Calculated properties

MACE-MPA-0 (machine-learned potential) predicts that CdBe₄Au₃ [R3] (remark: without LO-TO splitting) has a highest-frequency Γ mode without LO–TO splitting of 392 cm-1.
PBEsol predicts that GeSi3O8 [Cmmm] (remark: without LO-TO splitting) has a highest-frequency Γ mode without LO–TO splitting of 903 cm-1.
PET-MAD-S 1.6 (machine-learned potential) predicts that Sn₃Sb₅ [P4mm] (remark: without LO-TO splitting) has a highest-frequency Γ mode without LO–TO splitting of 155 cm-1.
PBE gives a sheet of InBiPBr (under an in-plane biaxial strain of +4%) (remark: without LO-TO splitting) a highest-frequency Γ mode without LO–TO splitting of 235 cm-1.
MACE-MPA-0 (machine-learned potential) predicts that Zn2SeTe [Amm2] (remark: without LO-TO splitting) has a highest-frequency Γ mode without LO–TO splitting of 184 cm-1.
PBEsol gives LaRu₃Si₂ [P6/mmm] (remark: without LO-TO splitting) a highest-frequency Γ mode without LO–TO splitting of 433 cm-1.
PET-OMat-S (machine-learned potential) gives W₂Ir₃Co₃ [Amm2] (remark: without LO-TO splitting) a highest-frequency Γ mode without LO–TO splitting of 246 cm-1.
PBE gives RbKSn2O3 [R-3m] (-1% biaxial strain in the (0001) plane) (remark: without LO-TO splitting) a highest-frequency Γ mode without LO–TO splitting of 630 cm-1.
PBEsol predicts that PbZrO3 [P4mm] (remark: without LO-TO splitting) has a highest-frequency Γ mode without LO–TO splitting of 554 cm-1.
rigid-ion Morse (force field) gives BaSrGe₂O₆ [P4/mmm] (remark: without LO-TO splitting) a highest-frequency Γ mode without LO–TO splitting of 724 cm-1.
PBE gives B4P2AsSb [R3m] (remark: without LO-TO splitting) a highest-frequency Γ mode without LO–TO splitting of 779 cm-1.
PET-MAD-S 1.6 (machine-learned potential) predicts that zinc-blende HgSe [F-43m] (at 0.5 GPa) (remark: without LO-TO splitting) has a highest-frequency Γ mode without LO–TO splitting of 115 cm-1. When HgSe (F-43m) at ambient pressure is measured, the highest zone-centre phonon is 133 cm⁻¹ (90 K, Raman scattering).